First-principles data

Be12Co in I4/mmm, no. 139
functional: DFT (PBEsol)
D_calc: 2.683 g/cm^3
average distance from each atom to its closest neighbor: 2.116 Å
lattice parameter a: 7.129 Å
c-axis length: 4.070 Å
average nearest-neighbor distance at the 20-coordinate Co site: 2.594 Å
experimental value: density 2.493 g/cm³ (X-ray density), a = 7.237, c = 4.249 Å (ThMn12 type)

ordered Sn0.5Si0.5O2 in I-4, no. 82
functional: r2SCAN meta-GGA
remark: doubtful
harmonic mean of the directional hole effective masses: 4.828 m₀

ordered In0.75Al0.25P0.5As0.5 in Cm, no. 8, ε_biax = -1% in the (001) plane
functional: DFT (PBEsol)
mean atomic volume: 25.1 Å^3/atom

Ti3NbN4 in I4/mmm, no. 139, ε_biax = +0.5% in the (110) plane
functional: DFT (PBEsol)
density of states N(E) averaged over approximately E_F ± 0.2 eV: 0.444 states/eV per atom

Ba2ZrFeO6 in Fm-3m, no. 225, at 6 gigapascals
functional: DFT (PBE)
remark: doubtful
lattice parameter a: 7.999 Å
D_calc: 6.718 g/cm^3
average distance from each atom to its closest neighbor: 2.112 Å
relative volume variation: -3.497 %

hcp Li in P63/mmc
functional: MACE-MPA-0 (machine-learned potential)
mean atomic volume: 20.0 Å^3/atom
experimental value: volume 21.34 Å³/atom (78 K, diffraction)

VFeC in P3m1, no. 156, at 2 gigapascals
functional: DFT (PBEsol)
mean atomic volume: 9.7 Å^3/atom

Ba2Sr2Mn2O7 in P21/c
functional: PBE+U
magnetic moment per atom: 0.00 μB/atom

MgSiN2 in R3m, no. 160, ε_biax = +3% in the (0001) plane
functional: DFT-LDA
average electron effective mass: 0.25 m₀

MgGe2O3 in P4mm, no. 99
functional: rev-vdW-DF2
formation energy per atom: -1.61 eV/atom

Cd5ZnP2BiAs in Amm2, +3% biaxial strain in the (001) plane
functional: DFT (PBEsol)
d_max from Cd to its first coordination shell: 2.798 Å
strain perpendicular to the (001) plane: -1.296 %

ordered Hf0.5Zr0.5SiO4 in I-4m2, no. 119, ε_biax = +1.5% in the (001) plane
functional: DFT-LDA
remark: without LO-TO splitting
highest phonon wavenumber at q = 0 (without LO–TO splitting): 1006 cm⁻¹
experimental value: unstrained Hf0.5Zr0.5SiO4 (alloy, I41/amd): highest zone-centre phonon 1014 cm⁻¹ (Raman spectroscopy)

Ta4NbV3C4 in Pm
functional: DFT (PBEsol)
formation energy per atom: -0.56 eV/atom

Zr3Si3N8 in C2, no. 5
functional: revPBE
theoretical E_gap: 1.61 eV

Ta2NbN3 in P-62m, no. 189, +4.5% [1-100]/[11-20] shear strain
functional: DFT (PBEsol)
average distance from each atom to its closest neighbor: 2.076 Å
min. N–1NN distance: 2.030 Å
d_max from N to its first coordination shell: 2.165 Å

Sr2FeTeO6 in I4/m, no. 87
functional: r2SCAN meta-GGA
largest atomic spin magnetic moment: 3.667 μB